Simulation summary

| crystal | space group | case | theory | result | experiment |
|---|---|---|---|---|---|
| Ru2CoPt4Cu | P4/mmm | under biaxial strain of -1.5% in the (001) plane | rVV10 | strain energy 6.609 meV atom⁻¹; average in-plane stress (tensile positive) -5.091 GPa | - |
| VNiSi | Pnma | - | r2SCAN meta-GGA | lattice parameter along the a axis 5.975 Å; lattice constant b 3.492 Å; length of lattice vector c 6.886 Å; mass density 6.367 g cm⁻³; nearest-neighbor distance averaged over all atoms 2.330 Å; min. V–1NN distance 2.505 Å | a = 5.956 Å (powder, Guinier X-ray diffraction, on the paper's own axes) |